Compound, Symmetry, Case, Theory, Remark, Result, experiment
Ge5Si9, Cm, +1.2% shear strain between [001] and [010], PBE, -, effective mass of electrons 0.26 m_0, -
fluorite-type CoSi2, Fm-3m, +0.5% biaxial strain in the (001) plane, MACE-MPA-0 (machine-learned potential), -, cell volume per atom 13.0 A^3/atom, unstrained CoSi2 (Fm-3m): volume 12.87 Å³/atom (diffraction)
As2Te3, -, "2D sheet, biaxially strained in plane by +0.8%", PBEsol, -, electron affinity (EA) 4.26 eV, -
HfZrTiN3, P-6m2, ε_biax = +0.5% in the (0001) plane, PBE, -, cell volume per atom 11.3 A^3/atom, -
MoCrSi2S2, P2/m, -, PBEsol, not the ground state, formation energy per atom -0.13 eV/atom, -
ordered GaP0.5As0.5, P3m1, at 3 GPa, GFN1-xTB (tight binding), -, cell volume per atom 22.2 A^3/atom, -
NiPt, R-3m, at 1.5 GPa, PBE, -, D(E) averaged from about 0.2 eV below to about 0.2 eV above EF 1.412 states/eV per atom; mean Fermi speed 3.404 10⁵ m/s; spin polarisation in the vicinity of the Fermi level -63.24 %; maximum site-projected spin moment 0.789 Bohr magnetons, "Ni0.5Pt0.5 (alloy, Fm-3m) at ambient pressure: ordered moment 0.28 μB (for Ni, magnetic diffuse neutron scattering)"
Mn2STe, Pm, +0.75% uniaxial strain along [100], PBE, doubtful: the gap is so narrow that the bands may be inverted, reciprocal of the direction-averaged inverse hole effective mass 0.512 m_0, -
ordered Hg0.25Zn0.75S, P3m1, -, PBEsol, -, cell volume per atom 20.7 A^3/atom, -
TiSiO4, Cmmm, -, revTPSS, -, effective mass of electrons 0.82 m_0, -
rock-salt SnSe, Fm-3m, ε_biax = -0.8% in the (001) plane, HSE06, -, theoretical smallest direct gap 0.265 eV, "unstrained SnSe (orthorhombic layered Pmcn, Pnma): smallest direct gap 1.05 eV (300 K, polarised white-light reflection/transmission)"
ordered Sb2Se0.5Te2.5, Cm, -, r2SCAN+rVV10, doubtful: it includes the strain energy of another functional's geometry, formation energy per atom -0.12 eV/atom, -
rock-salt CdS, Fm-3m, -, PBEsol+D3(BJ), doubtful: it includes the strain energy of another functional's geometry, energy difference ΔE with respect to the wurtzite phase 2.14 meV atom⁻¹, -
PbZrSe3, P4mm, -, MACE-MPA-0 (machine-learned potential), -, cell volume per atom 31.8 A^3/atom, -
LiPdGa2, Fm-3m, +1.6% biaxial strain in the (001) plane, PBEsol, without LO-TO splitting, maximum zone-center phonon frequency (no LO-TO splitting) 368 cm⁻¹, -
Ga2Al2GeO8, C2/m, -, PBEsol, without LO-TO splitting, maximum zone-center phonon frequency (no LO-TO splitting) 855 cm⁻¹, -